Simulation summary

According to MACE-MPA-0 (machine-learned potential), GaCuAuLa in R3m has a GH of 24.89 GPa, an aggregate Young's modulus Y (VRH) of 67.00 GPa, a c11 of 112.8 GPa, a c12 of 58.69 GPa, a c13 of 56.36 GPa and a c33 of 89.00 GPa.
At the OFR2 level, ZnIr2V in P4/mmm ((001) in-plane biaxial strain of +2%) (remark: doubtful) shows an elastic strain energy of 9.507 meV atom⁻¹.
At the HSE06 level, CuBeAs in R-3m (lattice parameters set to BeCuP values) shows a computed bandgap energy of 1.0 eV.
At the HSE06 level, Fe2RuOsP8 in C2/m (-1% uniaxial deformation along [001]) shows a computed minimum direct band gap of 1.429 eV, an elastic strain energy of 2.099 meV atom⁻¹ and a uniaxial normal stress (compression negative) of -5.028 GPa.
According to r²SCAN+D3(BJ), LiH2N in P-42_1m (remark: doubtful) has a length of lattice vector c of 4.552 angstrom.
According to r2SCAN, La3NAs2 in Immm has a volumetric mass density of 6.209 g/cm³, a mean distance to the closest neighbouring atom of 2.851 angstrom, an a of 4.081 angstrom, a unit cell dimension b of 6.040 angstrom, a length of lattice vector c of 12.60 angstrom and a ⟨dNN⟩ (N site, 6-fold coordination) of 2.823 angstrom.
According to PBEsol, Ba2AgSb in R3m has a me* of 0.39 m_0.
At the r2SCAN level, NiRuW2 in P4/mmm shows an intrinsic resistivity at 300 K of 14 μΩ cm.
At the revTPSS level, MAX-phase V2CGe (P = 6 GPa) shows a V/N of 11 Å^3/atom.
At the OFR2 level, ordered SnPtS3.5Te0.5 in Cm shows a computed bandgap energy of 0.6 eV.
At the PBEsol level, GaCoCuSc in F-43m shows an intrinsic resistivity at 300 K of 30 μΩ cm.
According to r²SCAN+D3(BJ), VNa3S2Se2 in Cmm2 has a computed minimum direct band gap of 2.100 eV.
According to LDA, Si4Ge2SnC in Cm has an E_form of 0.4 eV per atom.
At the rSCAN level, TaHf3C4 in Pmmm shows a DOS within ~0.2 eV of EF of 0.185 states/eV per atom.
At the PBEsol+D3(BJ) level, ordered Mg0.875Cd0.125O in Pmmm shows a computed bandgap energy of 2.9 eV.
According to r2SCAN, Al2PdSe4 in P-42m has a computed bandgap energy of 0.0 eV.
According to r2SCAN, HfGeSi2O8 in Immm has an E_form of -2.7 eV per atom.
According to SevenNet-l3i5 (machine-learned potential), ScZrNi2 in Amm2 (remark: without LO-TO splitting) has a highest Γ-point phonon frequency of 208 cm⁻¹.
At the r2SCAN level, ZnPbAsSb in Cc shows a mean bond length at the As site for 4-fold coordination of 2.603 angstrom.
At the PET-OMat-S+D3(BJ) (machine-learned potential) level, SnSiO4 in Cmmm (at 15 GPa) shows a V/N of 9 Å^3/atom.
At the PBEsol level, tetragonal YNbO4 in I41/a (+1.6% biaxial strain in the (001) plane) shows an ε(0) of 20.
According to LDA, CaSrNI in R-3m has a me* of 0.49 m_0.
According to rVV10, H5NCl2 in Imm2 has a compression modulus of 17 GPa.
According to PBEsol, ZnGa6La in P4/mmm has a computed bandgap energy of 0.0 eV.
At the r2SCAN level, ordered AlAs0.4P0.6 in R3m (under biaxial strain of +1.5% in the (0001) plane, other dimensions fixed) shows a mean distance to the closest neighbouring atom of 2.409 angstrom, a shortest Al nearest-neighbour distance of 2.385 angstrom and a maximum distance from Al to its first-shell neighbors of 2.469 angstrom.
At the PBEsol level, zinc-blende indium bismuthide shows a V/N of 38 Å^3/atom. Measurements on InBi (P4/nmm) find a volume of 29.88 Å³/atom (diffraction).
According to HSE06, ordered YAgZn0.5Hg0.5Ga2 in C222 has a DOS within ~0.2 eV of EF of 0.290 states/eV per atom.
At the PBEsol level, Zn3BeS4 in P-43m shows a compression modulus of 83 GPa.
According to HSE06, GaYCO in R-3m has a volumetric mass density of 5.702 g/cm³, a mean distance to the closest neighbouring atom of 2.091 angstrom, an a of 3.468 angstrom, a length of lattice vector c of 31.31 angstrom and an average Ga-site bond length (first coordination sphere) of 1.924 angstrom.
According to LDA, CdI2-type hafnium diselenide (+1.6% uniaxial deformation along [1-100]) has an elastic strain energy of 1.905 meV atom⁻¹ and a uniaxial normal stress (compression negative) of 1.889 GPa.
At the r²SCAN+rVV10 level, Mn5SbTe2 in I4/mmm (remark: doubtful: it relaxed to a cell whose proportions differ from the given one's by over 8%) shows a compression modulus of 18 GPa.
At the SevenNet-0 (machine-learned potential) level, NiFeP in P-62m shows a V/N of 11 Å^3/atom.